First-principles data

According to DFT-r2SCAN, bismuth monotelluride (BiTe) [No. 166] has a ΔH<sub>f</sub> of -0.13 eV/atom. In the lab, BiTe (P-3m1) shows a formation enthalpy of -34 kJ/mol (298 K, EMF of concentration cells). At the r2SCAN+D4 level, niobium oxydichloride (NbOCl<sub>2</sub>) [No. 5] shows an average volume per atom of 20.6 A^3/atom.